Calculated properties

formula	space group	system	experimental value	theory	result
BaPt2Cd2	I4/mmm	-	-	PBE	volume 24.5 Å^3/atom
Ac₂TiMoO₆	P2₁/c	-	-	r2SCAN+U	largest atomic magnetic moment 1.68 μB; magnetisation μ_0M 0.17 T; energy by which FM order is favored over the best competing order -53 meV per magnetic atom
Mn2CuBe3	P63/mmc	-	-	r2SCAN	volume 10.2 Å^3/atom
Cs3NiO2(O2)2	P-1	-	-	r2SCAN+U	volume 22.6 Å^3/atom
TlAl₃Te₅	P2₁	-	-	r2SCAN	magnetization M 0.00 μB per atom
V₂F₅	C2	-	-	r2SCAN+U	formation enthalpy -3.08 eV atom⁻¹
Cs₃AuSe₂	R3̄c	-	-	HSE06	magnetization M 0.00 μB per atom
luzonite Cu₃AsS₄	-	compare: mixture	Cu3AsS4 (Pmn21): volume 18.37 Å³/atom (diffraction); Cu3AsS4 (phase not stated): formation enthalpy -172.2 kJ/mol (298 K, EMF)	RPBE	V_RPBE 19.48 Å^3/atom; E_form (GGA-RPBE) -0.143 eV atom⁻¹